Computed values

compound & symmetry & system & measured & method & remark & result \\
\hline
Pb2ZrTiO6 & P4/mmm & - & - & PBE & - & ρ$_{calc}$ 7.903 g/cc; mean NN distance 2.163 angstrom; a-axis length 4.101 angstrom; lattice parameter c 8.114 angstrom; mean bond length between the Zr site and its 6 nearest neighbours 2.078 angstrom \\
YTaO4 & P-4m2 & - & YTaO4 (phase not stated): density = 7.5 g/cm³ (Nb-activated phosphor) & PBEsol & - & ρ$_{calc}$ 8.217 g/cc; mean NN distance 2.097 angstrom; a-axis length 3.556 angstrom; lattice parameter c 5.336 angstrom; mean bond length between the Y site and its 4 nearest neighbours 2.172 angstrom \\
CdBi4Te7 & P-3m1 & - & - & rev-vdW-DF2 & - & ρ$_{calc}$ 7.587 g/cc; mean NN distance 3.089 angstrom; a-axis length 4.420 angstrom; lattice parameter c 23.82 angstrom; mean bond length between the Cd site and its 6 nearest neighbours 3.044 angstrom \\
SnWS$_{2}$Se$_{2}$ & P-6m2 & - & - & PBE+D3(BJ) & - & ρ$_{calc}$ 6.996 g/cc; mean NN distance 2.610 angstrom; a-axis length 3.307 angstrom; lattice parameter c 13.14 angstrom; mean bond length between the Sn site and its 6 nearest neighbours 2.777 angstrom \\
Sb$_{2}$RhCoO$_{6}$ & P4mm & - & - & rev-vdW-DF2 & - & ρ$_{calc}$ 7.055 g/cc; mean NN distance 2.004 angstrom; a-axis length 3.803 angstrom; lattice parameter c 8.159 angstrom; mean bond length between the Rh site and its 6 nearest neighbours 1.998 angstrom \\
Al$_{2}$SeS & P-6m2 & ordered P-6m2 structure with 0% unlike-atom pairs & - & PBE+D3(BJ) & - & ρ$_{calc}$ 2.983 g/cc; mean NN distance 2.382 angstrom; a-axis length 3.638 angstrom; lattice parameter c 32.05 angstrom \\
bcc cobalt metal & - & - & a = 2.827 Å (bcc); Co (hcp, P63/mmc): density = 8.862 g/cm³ & PBE & - & ρ$_{calc}$ 8.770 g/cc; mean NN distance 2.438 angstrom; a-axis length 2.815 angstrom; mean bond length between the Co site and its 8 nearest neighbours 2.438 angstrom \\
Ag$_{3}$In$_{5}$Sn$_{3}$Sb & Amm2 & - & - & PBEsol & - & ρ$_{calc}$ 7.423 g/cc; mean NN distance 2.858 angstrom; a-axis length 4.545 angstrom; cell parameter along the b axis 9.886 angstrom; lattice parameter c 13.70 angstrom; mean bond length between the Ag site and its 8 nearest neighbours 2.875 angstrom \\
WMoO$_{6}$ & P2$_{1}$/m & ordered P21/m structure with 33% unlike-atom pairs & - & rev-vdW-DF2 & - & ρ$_{calc}$ 6.124 g/cc; mean NN distance 1.788 angstrom; a-axis length 3.842 angstrom; cell parameter along the b axis 3.739 angstrom; lattice parameter c 14.20 angstrom; lattice parameter β (conventional cell) 91.69 deg \\
MnCoNi & I4mm & - & - & PBEsol & doubtful & ρ$_{calc}$ 9.426 g/cc; mean NN distance 2.381 angstrom; a-axis length 2.419 angstrom; lattice parameter c 10.39 angstrom; mean bond length between the Mn site and its 12 nearest neighbours 2.413 angstrom \\
CdSn3O4 & P4mm & - & - & rev-vdW-DF2 & - & ρ$_{calc}$ 6.129 g/cc; mean NN distance 2.230 angstrom; a-axis length 3.920 angstrom; lattice parameter c 9.391 angstrom; mean bond length between the Cd site and its 4 nearest neighbours 2.206 angstrom \\
HfZrCuAl & F-43m & - & - & PBEsol & - & ρ$_{calc}$ 8.451 g/cc; mean NN distance 2.843 angstrom; a-axis length 6.567 angstrom; mean bond length between the Cu site and its 8 nearest neighbours 2.843 angstrom \\
ZrSSe & P3m1 & - & - & PBE+D3(BJ) & - & ρ$_{calc}$ 4.805 g/cc; mean NN distance 2.618 angstrom; a-axis length 3.683 angstrom; lattice parameter c 11.90 angstrom; mean bond length between the Zr site and its 6 nearest neighbours 2.618 angstrom \\
CuCdZn$_{2}$O$_{4}$ & Pm & - & - & PBEsol & - & ρ$_{calc}$ 5.798 g/cc; mean NN distance 1.965 angstrom; a-axis length 5.627 angstrom; cell parameter along the b axis 3.287 angstrom; lattice parameter c 5.752 angstrom; lattice parameter β (conventional cell) 93.74 deg \\
CoCu$_{3}$ & P-6m2 & - & - & PBEsol & - & ρ$_{calc}$ 9.374 g/cc; mean NN distance 2.481 angstrom; a-axis length 2.481 angstrom; lattice parameter c 8.291 angstrom; mean bond length between the Co site and its 12 nearest neighbours 2.495 angstrom \\
B20 cobalt monosilicide & P2$_{1}$3 & uniaxial strain ∥ [001]: -1% & unstrained CoSi (FeSi type, P213): density = 6.506 g/cm³ & PBE & - & ρ$_{calc}$ 6.680 g/cc; mean NN distance 2.313 angstrom; smallest first-neighbour distance of cobalt 2.313 angstrom; longest Co–X distance (X = first-shell neighbor) 2.727 angstrom; average strain perpendicular to the loading direction 0.290 % \\
SnSiC$_{2}$ & P3m1 & ordered P3m1 structure with 38% unlike-atom pairs & - & PBEsol & - & ρ$_{calc}$ 5.434 g/cc; mean NN distance 1.962 angstrom; a-axis length 3.321 angstrom; lattice parameter c 21.86 angstrom \\
Sc2AlGaN4 & P-1 & P-1 order with 80% unlike pairs & - & PBE & - & ρ$_{calc}$ 4.828 g/cc; mean NN distance 2.122 angstrom; a-axis length 5.341 angstrom; cell parameter along the b axis 6.171 angstrom; lattice parameter c 6.183 angstrom \\
SrAlSn & P6$_{3}$/mmc & - & - & r²SCAN & - & ρ$_{calc}$ 4.484 g/cc; mean NN distance 2.949 angstrom; a-axis length 4.612 angstrom; lattice parameter c 18.76 angstrom; mean bond length between the Al site and its 7 nearest neighbours 3.051 angstrom \\
NaLiMn2Se4 & Pm & - & - & PBE & - & ρ$_{calc}$ 3.964 g/cc; mean NN distance 2.468 angstrom; a-axis length 6.870 angstrom; cell parameter along the b axis 4.031 angstrom; lattice parameter c 6.893 angstrom; lattice parameter β (conventional cell) 90.18 deg \\
zinc-blende aluminum monophosphide & F-43m & +0.75% isotropic strain within the (001) plane & unstrained AlP (cubic, F-43m): density = 2.4 g/cm³ (300 K) & PBE & - & ρ$_{calc}$ 2.288 g/cc; mean NN distance 2.391 angstrom; smallest first-neighbour distance of aluminum 2.391 angstrom; longest Al–X distance (X = first-shell neighbor) 2.391 angstrom; relative change in the (001) interplanar spacing -0.735 % \\
L10 CoFe & - & at a pressure of 7.5 GPa & CoFe (wairauite, Pm-3m) at ambient pressure: density = 8.23 g/cm³ (calculated from X-ray cell) & PBE & - & ρ$_{calc}$ 8.623 g/cc; mean NN distance 2.430 angstrom; minimum Co–neighbor distance d$_{min}$ 2.430 angstrom \\
Li2RhGa & F-43m & - & a = 6.032 Å (diffraction) & PBE & - & ρ$_{calc}$ 5.693 g/cc; mean NN distance 2.605 angstrom; a-axis length 6.015 angstrom; mean bond length between the Rh site and its 8 nearest neighbours 2.605 angstrom \\
RuCoNiAl6 & P3m1 & - & - & PBEsol & - & ρ$_{calc}$ 4.577 g/cc; mean NN distance 2.434 angstrom; a-axis length 4.021 angstrom; lattice parameter c 9.860 angstrom; average first-shell bond length around the Al site 2.651 angstrom \\
TaWAl$_{2}$N$_{4}$ & P3m1 & - & - & PBEsol & - & ρ$_{calc}$ 8.649 g/cc; mean NN distance 1.910 angstrom; a-axis length 3.037 angstrom; lattice parameter c 22.82 angstrom; mean bond length between the Ta site and its 4 nearest neighbours 2.070 angstrom \\
spinel ZnCo$_{2}$S$_{4}$ & - & uniaxial strain ∥ [001]: +1% & - & PBEsol & - & ρ$_{calc}$ 4.816 g/cc; mean NN distance 2.246 angstrom; smallest first-neighbour distance of sulfur 2.234 angstrom; longest S–X distance (X = first-shell neighbor) 2.319 angstrom; average strain perpendicular to the loading direction -0.322 % \\
platinum monosilicide & P2$_{1}$3 & - & PtSi (MnP type, Pnma): density = 12.4 g/cm³ & PBEsol & - & ρ$_{calc}$ 12.54 g/cc; mean NN distance 2.452 angstrom; a-axis length 4.907 angstrom; mean bond length between the Pt site and its 7 nearest neighbours 2.617 angstrom \\
wolfram & - & - & density = 19.3 g/cm³ (bcc, wire), a = 3.165 Å (bcc, hydrogen annealed at 1400 C) & PBE & - & ρ$_{calc}$ 18.91 g/cc; mean NN distance 2.758 angstrom; a-axis length 3.185 angstrom; mean bond length between the W site and its 8 nearest neighbours 2.758 angstrom \\
CrMoO$_{6}$ & P4mm & - & - & PBE & - & ρ$_{calc}$ 3.428 g/cc; mean NN distance 1.717 angstrom; a-axis length 5.079 angstrom; mean bond length between the Cr site and its 5 nearest neighbours 1.753 angstrom \\
rock-salt yttrium monoselenide & Fm-3m & - & a = 5.711 Å & PBEsol & - & ρ$_{calc}$ 6.072 g/cc; mean NN distance 2.842 angstrom; a-axis length 5.684 angstrom; mean bond length between the Se site and its 6 nearest neighbours 2.842 angstrom \\
Ge4Sb2BrI & Cm & - & - & PBEsol & - & ρ$_{calc}$ 5.819 g/cc; mean NN distance 2.829 angstrom; a-axis length 14.17 angstrom; cell parameter along the b axis 4.141 angstrom; lattice parameter c 7.329 angstrom; lattice parameter β (conventional cell) 100.5 deg \\
Ba$_{2}$HfTiSe$_{6}$ & P-3m1 & - & - & PBEsol & - & ρ$_{calc}$ 6.235 g/cc; mean NN distance 2.760 angstrom; a-axis length 7.016 angstrom; lattice parameter c 6.090 angstrom; mean bond length between the Ti site and its 6 nearest neighbours 2.565 angstrom \\